Simulation summary

alpha-OSn [P4/nmm, #129], indium atom occupying a tin lattice site, 1-in-16 replacement | r2SCAN+rVV10 | density of states within about 0.4 eV of the Fermi level 0.084 states/eV per atom
As2Fe2Sr, (101)-cut slab, thickness ≈ 8 Å | LDA (remark: doubtful) | work function 3.71 eV
C2HfN3Zr4 [Cm, #8], neutral zirconium monovacancy (site 1 of 4), periodic cell with 30 atoms | GGA-PBE | density of states within about 0.4 eV of the Fermi level 0.218 states/eV per atom
IrPt3Si4 [Pm, #6] | r²SCAN | lattice constant a 5.512 Å | lattice constant b 3.595 Å | lattice constant c 5.989 Å | β of the conventional cell 90.37 °
Ge5SiTa3 [C2, #5] | GGA-PBE | lattice constant a 4.975 Å | lattice constant b 8.615 Å | lattice constant c 6.765 Å | density 10.70 g/cm³ | mean distance to the nearest neighbour 2.649 Å | β of the conventional cell 90.09 °
lautite (AsCuS), phosphorus atom occupying an arsenic lattice site, 25% P substitution | PBEsol+D3(BJ) | density of states within about 0.4 eV of the Fermi level 0.105 states/eV per atom
ScSb3Se2Te4, neutral Te-on-Se antisite (3-fold site) in a sheet, 20-atom cell | GGA-PBEsol (remark: doubtful) | ionization potential 4.87 eV
stishovite (SiO2) [P42/mnm], (100) surface, 6.4 Å film | PBE+D3 | computed band gap 4.61 eV [lab value: bulk SiO2 (P42/mnm): optical gap = 8.75 eV (single crystal, 290 K, optical absorption threshold)]
Al2Zn [P-3m1, #164], (10-10) surface, 12.1 Å thick layer | GGA-PBE | surface energy 0.95 J/m²
ordered Mg0.25Cd0.5Zn0.25Te [I-4, #82] | PET-OMat-S (machine-learned potential) | bulk modulus 36 GPa
PS3Sn [R-3, #148] | PET-OMAD-S (machine-learned potential) (remark: doubtful: it includes the strain energy of another functional's geometry) | energy of formation -0.34 eV per atom
Li2Fe2PAs [P4mm] | GGA-PBEsol (remark: doubtful) | lattice constant c 5.988 Å
omega-Zr [P6/mmm], (0001) surface, 11.5 Å film | r²SCAN | work function 3.29 eV [lab value: Zr (P63/mmc): work function = 4.05 eV (photoelectric measurement)]
Al3GaN3P [P3m1, #156] | GGA-PBE | lattice constant a 3.311 Å | lattice constant c 11.00 Å | density 3.557 g/cm³ | mean distance to the nearest neighbour 1.978 Å | shortest distance between two atoms 1.905 Å
hexagonal LaH3O3 [P63/m] | GGA-PBEsol | energy of formation -2.03 eV per atom [lab value: formation enthalpy = -1415.5 kJ/mol]
ordered MgS0.25Se0.25Te0.5 [Amm2, #38], nitrogen atom occupying a sulfur lattice site, 1-in-4 replacement | GGA-PBEsol | substitution energy 3.00 eV
ordered W0.5Mo0.5SeTe [P3m1, #156], phosphorus atom occupying a selenium lattice site (next to 3 W), 12.5% P substitution | GGA-PBE (remark: doubtful: the moment doesn't fit the electron count, so bands are partly filled on this k-mesh) | net spin moment of the cell 0.556 μB | largest spin moment on one atom 0.061 μB
alpha-N4Si3 [P31c, #159], sulfur atom occupying a nitrogen lattice site (site 4 of 4), 1-in-16 replacement | GGA-PBEsol (remark: doubtful: it includes the strain energy of another functional's geometry) | substitution energy 4.73 eV
PbSnTe2 [R-3m, #166], (11-20) surface, 8.9 Å thick layer | GGA-PBE (remark: doubtful: it includes the strain energy of another functional's geometry) | surface energy 0.20 J/m²
Ti2Sn2S7Se [P3m1], neutral Ti-on-Sn antisite (site 1 of 2), 36-atom cell, from the pure elements | PBE+D3(BJ) | defect formation energy -2.12 eV
Ag2CuSn [P21/m], (010) surface, 6.9 Å film | r²SCAN (remark: doubtful) | density of states within about 0.2 eV of the Fermi level 0.317 states/eV per atom
Ga2Se3 [P6122, #178], (0001) surface, 16.0 Å thick layer | GGA-PBEsol | ionization potential 5.82 eV
Re2N [P63/mmc] | GGA-PBE | density of states within about 0.2 eV of the Fermi level 0.379 states/eV per atom
Re3Co, (10-10) film, about 9 Å thick, with W for the outermost Re | r²SCAN | density of states within about 0.2 eV of the Fermi level 1.122 states/eV per atom